gadolinium orthoferrite perovskite
functional: B3LYP
Gd spin moment: 6.86 μ_B
Fe spin moment: 3.92 μ_B

gadolinium iron borate (GdFe3(BO3)4) (R32)
functional: r2SCAN+rVV10
Gd spin moment: 6.90 μ_B
Fe spin moment: 3.94 μ_B

gadolinium gallium garnet (Gd3Ga5O12)
functional: AM05
Gd spin moment: 6.82 μ_B

perovskite gadolinium manganite
functional: vdW-DF-cx
Gd spin moment: 6.76 μ_B
Mn spin moment: 3.22 μ_B

C15 GdFe2 (Fd-3m)
functional: RPBE
Gd spin moment: 7.39 μ_B
Fe spin moment: 2.33 μ_B

GdCOB (Ca4GdO(BO3)3) (Cm)
functional: BEEF-vdW
Gd spin moment: 6.81 μ_B

GdPt (Pnma)
functional: vdW-DF3-opt2
Gd spin moment: 6.96 μ_B

CsCl-type GdRh
functional: r2SCAN+D3
Gd spin moment: 7.08 μ_B
Rh spin moment: 0.33 μ_B

gadolinium hexaboride (GdB6) (Pm-3m)
functional: GGA-PBE
Gd spin moment: 6.78 μ_B
experimental value: ordered moment = 6.9 μB (for Gd, by neutron diffraction)

CsGdZnTe3 (Cmcm)
functional: RPBE
Gd spin moment: 6.90 μ_B

GdPd3 (Pm-3m)
functional: revPBE
Gd spin moment: 6.95 μ_B

Gd2CuO4 (I4/mmm)
functional: r²SCAN
Gd spin moment: 6.85 μ_B
Cu spin moment: 0.48 μ_B

gadolinium nitride (GdN) (Fm-3m)
functional: r2SCAN0
Gd spin moment: 6.97 μ_B
experimental value: GdN (Fm-3m): ordered moment = 7 μB (film, 79.4 nm, for Gd, SQUID saturation magnetisation)

CsGdHgSe3 (Cmcm)
functional: BEEF-vdW
Gd spin moment: 6.88 μ_B

C15 GdRh2
functional: HSEsol
Gd spin moment: 7.11 μ_B

tetragonal gadolinium dicarbide
functional: BLYP
Gd spin moment: 6.79 μ_B

Ba2GdNbO6 (I4/m)
functional: PBE0
Gd spin moment: 6.86 μ_B

hcp Gd (P63/mmc)
functional: r2SCAN+D3
Gd spin moment: 7.58 μ_B
experimental value: ordered moment = 6.44 μB (single crystal, for Gd, local 4f moment by spin density integration, below saturation at unstated measurement temperature, excludes conduction electron polarization, polarized neutron diffraction)

GdIn3 (Pm-3m)
functional: RPBE
Gd spin moment: 7.04 μ_B

half-Heusler GdPdBi
functional: LDA
Gd spin moment: 6.93 μ_B

GdNi (Cmcm)
functional: r2SCAN+D3
Gd spin moment: 7.15 μ_B
Ni spin moment: 0.16 μ_B
experimental value: ordered moment = 0.11 μB (orthorhombic CrB type, for Ni, 25 K, Ni L2)

Ba2GdInSe5 (Cmc21)
functional: HSEsol
Gd spin moment: 7.00 μ_B

Gd5Si3 (P63/mcm)
functional: r2SCAN+rVV10
Gd spin moment: 7.32 μ_B

GdIr2 (Fd-3m)
functional: GGA-PBE
Gd spin moment: 6.98 μ_B

cubic Laves phase GdAl2
functional: optB88-vdW
Gd spin moment: 7.14 μ_B

GdPd (Cmcm)
functional: AM05
Gd spin moment: 6.96 μ_B

Gd4GaSbS9 (Aea2)
functional: GGA-PBE
Gd spin moment: 6.89 μ_B

gadolinium aluminate perovskite (Pnma)
functional: rVV10
Gd spin moment: 6.80 μ_B
experimental value: ordered moment = 6.1 μB (for Gd, below 0.83 of the Néel temperature, neutron diffraction)

BaGd2ZnO5 (Pnma)
functional: PBE+D3
Gd spin moment: 6.79 μ_B

GdScS3 (Pnma)
functional: rVV10
Gd spin moment: 6.88 μ_B

CsGdCdSe3 (Cmcm)
functional: r2SCAN+D3
Gd spin moment: 6.99 μ_B

GdAs (Fm-3m)
functional: optB86b-vdW
Gd spin moment: 6.94 μ_B